Compound, Symmetry, Case, Functional, Remark, Result, experimental value
Ca₃FeO₆Rh, "R3̄c, #167", -, DFT-r2SCAN, -, formation energy per atom -2.38 eV/atom, -
chalcopyrite MgP₂Sn, -, (103) surface plane, DFT-r2SCAN, -, surface energy γ 0.86 J/m2, -
AsOSmZn, "P4/nmm, #129", -, "HSE06 with spin-orbit coupling where it matters, over all directions", without spin-orbit coupling, effective mass of electrons 0.29 m0, -
Cd₂MgO₃, "Cmc2₁, #36", -, DFT-r2SCAN, -, "lattice thermal conductivity along the most conductive direction at 300 K (BTE, r2SCAN) 11.26 W m-1 K-1", -
ITeV, "I4̄m2, #119", -, DFT-r2SCAN, the magnetic order is undecided, net spin moment 0.67 μB/atom, -
zirconium cobalt hydride, "Cmcm, #63", -, r2SCAN+DMFT at 600 K with a fixed double counting, -, "visible light transmittance of a 10 nm metal film (DMFT) 30 %; PM-phase bandgap Eg in the DMFT calculation of optical spectra 0.0 eV; conductivity spectral weight from 0 to 0.5 eV in DMFT, normalised to its band-theory value 77 %; DMFT absorption coefficient at 5000 nm 30.5 per μm; DMFT reflectance at 5000 nm 87 %; DMFT solar absorptance of a flat surface 52.6 %", -
paraelectric lead bismuth niobate, -, -, DFT-r2SCAN, -, mean atomic volume 13.5 Å3/atom, volume = 13.78 Å³/atom (diffraction)
Ni3Sn-type InTi₃, -, (101̄0) surface plane, DFT-PBEsol, -, surface energy γ 1.85 J/m2, -
CrRbS₄Sn, "Pm, #6", -, "PBEsol+U, on the structure from r2SCAN+rVV10", -, ε∞ 6.07, -
SrZnFe(PO4)2, P-1, -, r2SCAN+U, -, bulk modulus 89 GPa, -
cesium hexafluoroplatinate(IV), "P3̄m1, #164", (011̄2) surface plane, r2SCAN+rVV10, -, surface energy γ 0.27 J/m2, -
In₂O₅Zn₂, "R3m, #160", (011̄8) surface plane, DFT-r2SCAN, may be polar, surface energy γ 0.98 J/m2, -
Ca₅O₆Sr, "C2/m, #12", -, DFT-r2SCAN, -, formation energy per atom -3.16 eV/atom, -
GeIrY₂, "Amm2, #38", -, DFT-r2SCAN, -, net spin moment 0.00 μB/atom, -
Al₅O₁₂Sc₃, "Ia3̄d, #230", -, DFT-HSE06, -, calculated band gap 5.84 eV, -
Ag₂SeSnTe₂, "Cmc2₁, #36", -, DFT-r2SCAN, -, net spin moment 0.00 μB/atom, -
Li₂O₆TeZr, "R3, #146", -, r2SCAN+rVV10, -, modulus of rigidity 98 GPa; Young's modulus 238 GPa, -
ErZn₂, "Imma, #74", -, DFT-r2SCAN, -, "ξ0 (clean limit, r2SCAN) 1426 nm; r2SCAN London penetration depth λL in the clean limit 54 nm; r2SCAN-calculated λ × mean-squared phonon energy 77 meV²; r2SCAN logarithmically averaged phonon energy ħω_log 11.5 meV", -
1T-ZrSe2, P-3m1, -, "a photodiode's simulation (drift-diffusion, with HSE06's gap and AMSET on r2SCAN's bands)", -, bandwidth × quantum efficiency 0.00 GHz; photodiode quantum efficiency (QE) at 780 nm 0.00 %, -
kesterite Ag2ZnGeS4, I-4, -, "r2SCAN, quasi-harmonic to first order", -, average linear CTE at 300 K (r2SCAN) 7.3 10⁻⁶/K; linear thermal expansivity α averaged from 300 K to 1000 K using the r2SCAN meta-GGA 8.1 10⁻⁶/K; thermodynamic Gruneisen parameter γth at T = 300 K from the r2SCAN meta-GGA 0.81; isochoric temperature derivative of pressure at 300 K from r2SCAN 1.42 MPa/K, -
Fe₃GaSn₂, "P6/mmm, #191", -, DFT-r2SCAN, -, modulus of rigidity 63 GPa; Young's modulus 157 GPa, -
NbO₄Sr₂, "I4/mmm, #139", -, r2SCAN+rVV10, -, maximum local magnetic moment 0.31 μ_B; magnetization 0.00 T; abs(P(EF)) 0.00 %; energy gain of the FM state over the most stable alternative spin configuration -8 meV per magnetic atom, -
Nb3Pd, Cmmm, start: r²SCAN, G0W0 from r2SCAN, -, "G0W0 electron lifetime at 2 eV 8.3 fs; G0W0 electron inelastic scattering length at 2 eV 4.6 nm; inelastic lifetime τ of 2 eV holes in the G0W0 approximation 4.5 fs; hole λ_inel (2 eV, G₀W₀) 1.3 nm; G0W0 electron inelastic scattering length at 5 eV 1.0 nm", -
O₁₃Ta₂Te₄, "Pc, #7", -, DFT-r2SCAN, -, bulk modulus 57 GPa, -